crystal	space group	case	method	remark	maximum zone-center phonon frequency (no LO-TO splitting) [cm^-1]	lab value
calcium indium oxide CaIn2O4	Fd-3m, cubic	biaxially strained by -2.4% in the (001) plane	r²SCAN	without LO-TO splitting	607	-
Ca2LaTaO6	R-3	+0.8% biaxial strain in the (0001) plane	PBEsol	without LO-TO splitting	743	-
ordered Sc0.25In0.25Ga0.5N	I-4, tetragonal	at the lattice parameters of YInGa2N4	PBEsol	without LO-TO splitting	573	-
ordered CdS0.2Se0.2Te0.6	R3m, rhombohedral	ε_[0001] = -1.6%, uniaxial	r²SCAN	without LO-TO splitting	273	-
In4N2PSb	Cm	-	SevenNet-l3i5 (machine-learned potential)	without LO-TO splitting	401	-
SrCaPt3Zn intermetallic	R3m, rhombohedral	ε_[1-100] = +0.75%, uniaxial	PBEsol	without LO-TO splitting	227	-
Cu5Ag intermetallic	P-6m2, hexagonal	-	EAM (force field)	without LO-TO splitting	245	-
VSe2	Pnma	on the lattice of HfSe2	r²SCAN	doubtful; without LO-TO splitting	227	-
NiCu2In4 intermetallic	R-3m, rhombohedral	(0001) biaxial strain, ε_∥ = +3%, ε_⊥ = 0	r²SCAN	without LO-TO splitting	224	-
alpha-GeTe	R3m	-0.5% uniaxial strain along [1-100]	LDA	without LO-TO splitting	137	unstrained GeTe (R3m): highest zone-centre phonon = 123 cm⁻¹ (Raman)
MgHfF6	C2/m	on the lattice of MgTiF6	r²SCAN	without LO-TO splitting	678	-
As2 Bi1 Cd2 Sb1 Sn2	C2, monoclinic	external pressure of 1 GPa	PBEsol	without LO-TO splitting	207	-
V3Mn intermetallic	P4/mmm, tetragonal	-	PET-OMat-S (machine-learned potential)	without LO-TO splitting	318	-
ordered AlSI0.5Br0.5	Cm, monoclinic	[010]–[100] shear strain: +3.6%	rVV10	without LO-TO splitting	463	-
ordered Ba0.5Sr0.5SeO3	R-3, rhombohedral	-	MACE-MPA-0+D3(BJ) (machine-learned potential)	without LO-TO splitting	753	-
Nb2GeC MAX phase	-	-	HSE06	without LO-TO splitting	634	-